Calculated properties

Calculations on the (110) surface of strontium aluminate (SrAl2O4) (Pnma) with r2SCAN yield a surface energy σ of 1.2 J m⁻².

Calculations on SnV11S16 (tin vanadium sulfide) (P2/m) with HSE06 yield a computed smallest direct gap of 0.61 eV.

With r2SCAN, we obtain for Na2Hf2Ti2O9 (P-3c1) a ρ of 5.75 g cm⁻³ and an E_coh of 6.56 eV atom⁻¹.

Calculations on a (001)-oriented ordered Ge0.375Si0.625 surface (Pmma) with r2SCAN+rVV10 yield a surface energy σ of 1.3 J m⁻².

Calculations on CuAlI4 (copper aluminum iodide) (I-4) with r2SCAN+rVV10 yield a bulk modulus of 15 GPa.

Calculations on RhPd3In3Ga intermetallic (P4/nmm) with r2SCAN yield a bulk modulus of 147 GPa.

Calculations on the (101) surface of BiIn3Te4 (bismuth indium telluride) (I4/mmm) with r2SCAN+rVV10 yield a vacuum work function of 4.4 eV.

With r2SCAN, we obtain for Ba2CaB2O6 (C2/m) a decomposition energy (negative if stable) of -35 meV per atom.

With r2SCAN, we obtain for the (103) surface of Zr2Si3 (zirconium silicide) (Pmma) a surface energy σ of 1.7 J m⁻².

Calculations on stibiocolumbite (NbSbO4) with HSE06 yield a computed Eg of 3.7 eV. In the lab, it shows a band gap of 3.1 eV (powder, diffuse reflectance).

With PET-MAD, we obtain for Au3GaAl8 intermetallic (Pm-3m) (temperature: 1000) a thermal expansion anisotropy (α_max − α_min along the cell axes) from 300 K to 1000 K in MD with a universal potential of 0.0 ×10⁻⁶ K⁻¹.

With r2SCAN, we obtain for Co3NiAl2Si4 (cobalt nickel aluminum silicide) (P3m1) a ρ of 5.51 g cm⁻³, a decomposition energy (negative if stable) of 31 meV per atom, an E_coh of 4.93 eV atom⁻¹ and a DOS(EF) of 0.18 per eV per atom.

Calculations on the (100) surface of Zr2TiSi2 (P4/mbm) with r2SCAN yield a surface energy σ of 2.1 J m⁻².

Calculations on PtAg2F (R3m) with r2SCAN yield an E_f of -0.5 eV atom⁻¹.

Calculations on low-temperature tetragonal NiLa2O4 with HSE06 (on a learned potential's structures, which DFT didn't relax again where its forces were small, with any size correction from that potential's own relaxations, and in HSE06's lattice) yield a copper interstitial migration energy along the most favorable pathway (HSE06) of 0.61 eV.

Calculations on molybdenum dioxide (MoO2) (Pnma) with r2SCAN yield a volume of 11 Å³/atom. When MoO2 (P21/c) is measured, the volume is 10.96 Å³/atom (diffraction).

Calculations on Ti15BaC12O6 (C2/m) with r2SCAN yield an E_f of -1.5 eV atom⁻¹.

With r2SCAN, we obtain for the (210) surface of Cs13LiMgGe16 (cesium lithium magnesium germanide) (P2_1/c) (remark: may be polar) a surface energy σ of 0.3 J m⁻².

With PBEsol, we obtain for the (11-2) surface of WSi2 (C2/m) a surface energy σ of 2.3 J m⁻².

With HSE06, we obtain for ZnAl2P2S (P3m1) an assured hole density-of-states effective mass (HSE06) of 1.07 mₑ.

Calculations on the (110) surface of Li7CuHf4O12 (lithium copper hafnium oxide) (P2) with r2SCAN yield a surface energy σ of 1.0 J m⁻².

With HSE06, we obtain for SnTa2O6 (tin tantalum oxide) (P2_1/m) a computed smallest direct gap of 4.13 eV.

Calculations on ScGaO3 (scandium gallium oxide) (P6_3cm) with HSE06 yield a computed smallest direct gap of 5.08 eV.

With r2SCAN+rVV10, we obtain for Ti4WO11 (titanium tungsten oxide) (P2_1/m) a bulk modulus of 126 GPa.

With r2SCAN+rVV10, we obtain for MgRhIn2 intermetallic (Fm-3m) an E_f of -0.3 eV atom⁻¹.

With r2SCAN, we obtain for the (101) surface of Ca2CuAlO3S (P4/nmm) a surface energy σ of 1.1 J m⁻².

With r2SCAN+rVV10, we obtain for Sn3Pb2CuNi4Zr3Sc2Li (I-4m2) a volume of 18 Å³/atom.

With HSE06, we obtain for ordered Ga0.25Al0.75N (Cmcm) a volume of 11 Å³/atom.

With r2SCAN, we obtain for VWMn2Si8 (vanadium tungsten manganese silicide) (Pmmm) a ρ of 6.44 g cm⁻³, a decomposition energy (negative if stable) of 68 meV per atom, an E_coh of 4.95 eV atom⁻¹ and a DOS(EF) of 0.13 per eV per atom.

Calculations on IrRuZnBa3O9 (P-3m1) with r2SCAN+rVV10 yield an E_f of -2.1 eV atom⁻¹.

Calculations on the (103) surface of TiFeCo2 (P4/mmm) with r2SCAN yield a vacuum work function of 4.3 eV.

With r2SCAN+rVV10, we obtain for tin (Sn) (I4/mmm) a volume of 30 Å³/atom. Measurements on Sn (I41/amd) find a volume of 27.05 Å³/atom (diffraction).